Calculated properties

AlCuTi$_{2}$ (Cmmm), +2.4% axial strain in the [100] direction
functional: DFT (PBEsol)
volume: 15 Å³ per atom

Bi$_{2}$ClO$_{4}$Y (P4/mmm), +1.5% axial strain in the [001] direction
functional: HSE06@PBE
computed E$_{gap}$: 2.5 eV
measured: Bi2ClO4Y (P4/mmm): optical gap 2.5 eV (from a Tauc plot that assumes an indirect gap, at an unstated temperature, by diffuse reflectance, on a powder)

CN$_{4}$TiV$_{4}$ (P3m1)
functional: SevenNet-l3i5 (machine-learned potential)
elastic modulus C$_{44}$: 117.5 GPa
Poisson's ratio (Hill): 0.296
isotropic aggregate V$_{P}$: 9.488 km s⁻¹
S-wave velocity of the polycrystalline material: 5.106 km s⁻¹
elastic Debye temperature θ$_{D}$: 817.6 K

Ac$_{4}$Ge$_{2}$HgMg (R-3m)
functional: PET-OMat-S (machine-learned potential)
remark: without LO-TO splitting
ω$_{max}$(Γ): 182 cm^-1

Sc2H3Br3 (R32)
functional: vdW-DF-cx
direction-averaged hole mass m$_{h}$ (harmonic mean): 0.520 mₑ

AlN$_{2}$OTa (C2/m)
functional: DFT (PBEsol)
direction-averaged hole mass m$_{h}$ (harmonic mean): 0.804 mₑ

C$_{2}$Hf$_{3}$ (P6$_{3}$/mmc)
functional: PET-OMAD-S (machine-learned potential)
enthalpy of formation: -0.8 eV per atom

layered perovskite O$_{4}$Sr$_{2}$Ti, at a pressure of 4 GPa
functional: WC
computed min. direct gap: 2.153 eV

kesterite Cu$_{2}$Se$_{4}$SnZn (I-4), (001) plane strained biaxially by +1.2%
functional: DFT (PBEsol)
E$_{strain}$: 1.333 meV/atom
average in-plane normal stress (+ tensile, − compressive): 0.833 GPa

ordered Ge$_{0.75}$Si$_{0.25}$ (Cm), (001) plane strained biaxially by -3%
functional: DFT (PBEsol)
volume: 21 Å³ per atom

AsB$_{2}$Sb (R3m)
functional: PET-OMat-S (machine-learned potential)
volume: 16 Å³ per atom

Mo$_{2}$Ta (P-3m1)
functional: DFT (PBEsol)
lowest zone-center optical phonon frequency (negative if imaginary): 166.9 cm^-1

Co$_{6}$MoTi (P-6m2)
functional: DFT-LDA
density of states within about 0.2 eV of the Fermi energy: 1.032 states/eV per atom

Al$_{2}$LaO$_{6}$Y (I-42m), under biaxial strain of +3% in the (100) plane, other dimensions fixed
functional: DFT (PBE)
direction-averaged hole mass m$_{h}$ (harmonic mean): 0.982 mₑ

CoLi$_{2}$Mn$_{3}$O$_{8}$ (R3m), under biaxial strain of +1% in the (0001) plane, other dimensions fixed
functional: PBEsol+U
maximum site-projected spin moment: 3.068 μB

As$_{2}$Cr$_{2}$Sr (I4/mmm), +1.2% axial strain in the [001] direction
functional: BLYP
magnetic moment: 0.0 Bohr magnetons per atom

SSeSn (P3m1), (0001) plane strained biaxially by +1.6%
functional: LDA (VWN)
direction-averaged hole mass m$_{h}$ (harmonic mean): 1.023 mₑ

AuF$_{6}$Na$_{2}$Y (Fm-3m)
functional: PET-MAD-S 1.6 (machine-learned potential)
enthalpy of formation: -2.7 eV per atom

Ge$_{3}$N$_{8}$SiSn$_{2}$ (Pm), (001) plane strained biaxially by -1%
functional: PBE0@PBE
computed E$_{gap}$: 3.2 eV

ordered Sc$_{2}$S$_{1.5}$Se$_{1.5}$, two-dimensional crystal
functional: DFT (PBE)
E$_{vac}$ − E$_{VBM}$: 6.5 eV

InGaAs2 (P-4m2), on the lattice of InGaP2
functional: revTPSS
computed min. direct gap: 0.603 eV
measured: unstrained Ga0.5In0.5As (alloy, F-43m): band gap 0.75 eV

brookite O$_{2}$Ti
functional: GFN1-xTB (tight binding)
volume: 10 Å³ per atom
measured: volume 10.72 Å³/atom (diffraction)

In3GaAlP2As3 (Cm)
functional: r2SCAN meta-GGA
cell parameter a: 21.55 angstrom
unit-cell parameter b: 4.127 angstrom
c-axis lattice parameter: 5.829 angstrom
density: 4.845 g/cc
mean nearest-neighbor separation: 2.474 angstrom
interaxial angle β in the conventional cell: 105.7 degrees

PbSe$_{5}$Sn$_{4}$ (I4/mmm)
functional: vdW-DF
enthalpy of formation: -0.5 eV per atom